Simulation summary

Calculations on B2 TiCo with rev-vdW-DF2 yield a bulk modulus of 171 GPa. In experiments on it, the bulk modulus is 154 GPa.